Simulation summary

trigonal ordered Mg$_{0.375}$Zn$_{0.625}$S$_{0.875}$Se$_{0.125}$ (space group P3m1), biaxially strained by +2% in the (11-20) plane
functional: PET-OMat-S (machine-learned potential)
V/N: 22.2 Å3/atom

cubic ordered GaSb$_{0.25}$As$_{0.75}$ (space group P-43m)
functional: PBE
V/N: 25.5 Å3/atom

orthorhombic nickel monogermanide (space group Pnma), biaxially strained by +1.6% in the (010) plane
functional: PET-OMAD-S (machine-learned potential)
V/N: 13.2 Å3/atom
experiment: unstrained NiGe (Pnma): volume 13.40 Å³/atom (diffraction)

orthorhombic Ti$_3$MoN$_2$ (space group Imm2), biaxially strained by -2% in the (001) plane
functional: PBE
V/N: 12.3 Å3/atom

GeSi7C8 (space group P3m1), +1.5% uniaxial strain along [0001]
functional: PET-OMAD-S (machine-learned potential)
V/N: 10.7 Å3/atom

tetragonal Fe$_4$Co$_3$Ni (space group P4/mmm), P4/mmm ordering, 50% unlike pairs
functional: PBE
V/N: 11.5 Å3/atom

trigonal ordered Ga$_{0.25}$Al$_{0.75}$N (space group P3m1), biaxially strained by -1.5% in the (0001) plane
functional: PW91
V/N: 10.7 Å3/atom

tetragonal Ta$_5$Nb$_2$Ru$_7$ (space group P4/mmm), biaxially strained by +4.5% in the (001) plane
functional: MACE-MPA-0 (machine-learned potential)
V/N: 16.3 Å3/atom

trigonal CaCd$_2$As$_2$ (space group P-3m1), biaxially strained by +1.5% in the (0001) plane
functional: WC
V/N: 24.1 Å3/atom
experiment: unstrained CaCd2As2 (P-3m1): volume 23.99 Å³/atom (diffraction)

tetragonal barium iron arsenide (space group I4/mmm)
functional: PBE
V/N: 20.2 Å3/atom
experiment: volume 20.43 Å³/atom (293 K, diffraction)

hexagonal Cs$_6$AuCuO$_2$ (space group P-6m2)
functional: PBEsol
V/N: 36.1 Å3/atom

trigonal BaCd$_2$Sb$_2$ (space group P-3m1)
functional: PBEsol
V/N: 31.4 Å3/atom